Simulation summary

GaAl3P2Sb2 [P-4m2], +2% biaxial strain in the (001) plane / GGA-PBE / a 4.234 Å / lattice parameter c 11.41 Å / mass density 3.703 g/cm³ / mean NN distance 2.530 Å / minimum distance from Al to its nearest neighbors 2.455 Å / longest Al bond length in the first coordination shell 2.658 Å
KTlCr2F6 [Fm-3m] / GGA-PBEsol / net magnetic moment μ 0.80 μB/atom
HfV2IrO8 [C2/m] / TPSS / density of states within about 0.4 eV of the Fermi energy 0.402 states/eV per atom / spin polarization around the Fermi energy 61.48 % / largest atomic spin magnetic moment 0.620 Bohr magnetons
CoNbS4 [P-6m2] / PBE+D3(BJ) / density of states within about 0.2 eV of the Fermi energy 0.766 states/eV per atom
barium aluminum niobate [P4/mmm, tetragonal], under an applied pressure of 7.5 GPa / HSEsol / calculated bandgap 1.52 eV
ordered Sc0.5In0.5N [Pmn2_1, orthorhombic], uniaxial strain ε = +0.8% along [001] / r2SCAN+D3(BJ) / reciprocal of the direction-averaged inverse hole effective mass 1.058 m_0 / elastic strain energy 0.227 meV atom⁻¹ / uniaxial stress σ (positive in tension) 0.618 GPa
defect chalcopyrite HgGa2S4 [I-4], -1% uniaxial strain along [001] / GGA-PBE / electron band mass 0.19 m_0
Ba2YGaTe5 [Cmc2_1, orthorhombic], uniaxial strain ε = -3.6% along [001] / HSE06@PBE / calculated bandgap 0.87 eV; vs experiment: unstrained Ba2YGaTe5 (Cmc21): band gap 1.08 eV (powder, diffuse reflectance)
InGa4AlAs6 [P3m1], -0.5% uniaxial strain along [0001] / HSE06@PBE / calculated direct band gap 1.032 eV
CrMoO6 [P4/mmm] / CHGNet 0.3.0 (machine-learned potential) / G_Hill 73.37 GPa / isotropic Young's modulus in the Voigt–Reuss–Hill (VRH) scheme 189.5 GPa / C11 252.1 GPa / C12 181.6 GPa / C13 28.10 GPa / C33 383.2 GPa
CuPt-ordered In0.5Al0.5P [R3m, rhombohedral] / r²SCAN (remark: doubtful: it includes the strain energy of another functional's geometry) / formation energy from the elements -0.53 eV per atom
Pb2TiHfO6 [Pmm2, orthorhombic] / MACE-MPA-0 (machine-learned potential) / volume per atom 14.0 Å³ per atom
SnTi3O8 [P-4, tetragonal] / BLYP (remark: doubtful) / electron band mass 2.46 m_0
NbTiSi4 [Amm2, orthorhombic] / LDA (remark: doubtful: it includes the strain energy of another functional's geometry) / formation energy from the elements -0.58 eV per atom
Cu2SnS3 [Cc], -2% biaxial strain in the (001) plane / GGA-PBE / longest Sn bond length in the first coordination shell 2.545 Å / lattice strain Δd/d_0 of the (001) planes 1.522 %
aluminum monoselenide [C2/m, monoclinic] / HSE06@PBE / calculated direct band gap 2.812 eV
EuIn2Si2 [P4mm], +1.2% uniaxial strain along [001] / GGA-PBEsol / average strain perpendicular to the loading direction -0.276 %
Fe2Co3Ni3 [P4mm, tetragonal], +3% biaxial strain in (001), no Poisson relaxation / MACE-MPA-0 (machine-learned potential) / elastic strain energy 21.56 meV atom⁻¹ / half-trace of the in-plane stress tensor (compression negative) 9.693 GPa
In2GaAlO6 [R3, rhombohedral], (0001) biaxial strain, ε = +2.4% / HSE06@PBE / calculated bandgap 3.32 eV
t-hafnia, under an applied pressure of 2 GPa / GW (G0W0@LDA) / calculated direct band gap 6.452 eV; vs experiment: HfO2 (phase not stated) at ambient pressure: smallest direct gap 5.9 eV
ScBN2 [R3m, rhombohedral] / PET-OMat-S (machine-learned potential) (remark: without LO-TO splitting) / maximum zone-center phonon frequency (no LO-TO splitting) 966 cm-1
HgGaO2 [Cmmm, orthorhombic] / vdW-DF-cx / volume per atom 17.0 Å³ per atom
Sc4Ga3BN8 [Pm, monoclinic], under an applied pressure of 6 GPa / HSE / calculated direct band gap 3.549 eV
IrPtCo2Cu2 [P3m1, trigonal], uniaxial strain ε = +1% along [0001] / LDA / density of states within about 0.4 eV of the Fermi energy 1.047 states/eV per atom / spin polarization around the Fermi energy -42.41 % / largest atomic spin magnetic moment 1.690 Bohr magnetons
Rb2MnF6 [Fm-3m], +1.6% biaxial strain in the (111) plane, other dimensions held / HSEsol / calculated bandgap 5.58 eV
Mg3HgSTe3 [Pmm2] / GGA-PBEsol / electron band mass 0.15 m_0
ScGa2PO7 [Cm, monoclinic] / LDA / volume per atom 11.4 Å³ per atom
CdMg2ZnS3Se [Cm, monoclinic], (001) biaxial strain, ε = +1.2% / LDA / volume per atom 22.8 Å³ per atom
orthorhombic platinum silicide [Pnma, orthorhombic], (100) biaxial strain, ε = +1% / PET-OMat-S (machine-learned potential) / volume per atom 15.4 Å³ per atom; vs experiment: unstrained PtSi (Pnma): volume 14.79 Å³/atom (diffraction)
TaSi5C6 [P3m1, trigonal] / GFN1-xTB (tight binding) / volume per atom 11.7 Å³ per atom
NbTi3O8 [P2/m, monoclinic], +2% biaxial strain in (010), no Poisson relaxation / r²SCAN / elastic strain energy 12.05 meV atom⁻¹ / half-trace of the in-plane stress tensor (compression negative) 8.919 GPa
CdCl2-type NiCl2 [R-3m] / PET-OMat-S+D3(BJ) (machine-learned potential) (remark: without LO-TO splitting) / maximum zone-center phonon frequency (no LO-TO splitting) 262 cm-1